| compound | symmetry | case | measured | functional | remark | result |
|---|---|---|---|---|---|---|
| MoN₂Ti | P6₃/mmc, no. 194 | -3% biaxial strain parallel to (0001), zero out-of-plane strain | - | AM05 | - | mean density of states in a window of roughly ±0.2 eV centred on EF 0.561 states/eV per atom |
| S₄SiZr | Cmmm, no. 65 | - | - | DFT-LDA | - | mean density of states in a window of roughly ±0.2 eV centred on EF 0.152 states/eV per atom |
| CoCuNi | P3m1, no. 156 | +1.5% equibiaxial strain in (101̄0) | - | PET-OMat-S (machine-learned potential) | - | strain energy Es 4.519 meV atom⁻¹; ⟨σ∥⟩ (tension positive) 4.226 GPa |
| Al₃N₅Y₂ | Immm, no. 71 | - | - | r2SCAN meta-GGA | - | mass per unit volume 4.907 g/cm3; mean NN distance 2.124 angstrom; cell parameter a 3.093 angstrom; cell parameter along the b axis 4.608 angstrom; length of lattice vector c 15.61 angstrom; average of the 6 shortest interatomic distances from the Al site 2.194 angstrom |
| ordered Sn₀.₂₅Si₀.₇₅ | R3m, no. 160 | - | - | DFT (PBEsol) | - | cell parameter a 4.035 angstrom; length of lattice vector c 19.86 angstrom; mass per unit volume 3.612 g/cm3; mean NN distance 2.411 angstrom; shortest bond length from Si to its first coordination sphere 2.343 angstrom; first-shell Si bond distance (max.) 2.594 angstrom |
| Al₂PtRh | P4/mmm, no. 123 | - | - | DFT (PBE) | - | lowest optical phonon frequency at Γ (imaginary shown as negative) 96.78 cm-1 |
| Hf2Ta3O10 | C2/m | on the lattice of Hf2Zr3O10 | - | LAK | - | calculated band gap 0.00 eV |
| ILiO₄ | I4₁/a, no. 88 | - | - | HSE06@PBE | - | calculated minimum direct band gap 4.306 eV |
| tungsten disulfide (WS₂) | - | free-standing 2D crystal | - | DFT-LDA | - | electron affinity χ 3.94 eV |
| tetragonal sodium niobate | P4/mbm, no. 127 | -1% equibiaxial strain in (110) | - | DFT (PBE) | - | me* 0.41 m0 |
| h-boron nitride | - | -1% equibiaxial strain in (0001) | - | rev-vdW-DF2 | - | lowest optical phonon frequency at Γ (imaginary shown as negative) 34.26 cm-1 |
| Al2NP | Pmc21 | - | - | PBE+D4 | - | atomic volume 14.6 A^3/atom |
| B1 aluminum nitride | - | - | AlN (P63mc): volume = 10.43 Å³/atom (diffraction) | DFT (PBE) | - | atomic volume 8.5 A^3/atom |
| W | Im-3m | - | - | DFT (PBE) | - | mean density of states in a window of roughly ±0.2 eV centred on EF 0.448 states/eV per atom; ⟨vF⟩ 8.171 10⁵ m/s |
| MnNbSi | P6̄2m, no. 189 | - | - | SCAN | - | calculated band gap 0.00 eV |
| A7 antimony | - | 1 GPa | - | DFT (PBE) | doubtful | mean density of states in a window of roughly ±0.2 eV centred on EF 0.083 states/eV per atom |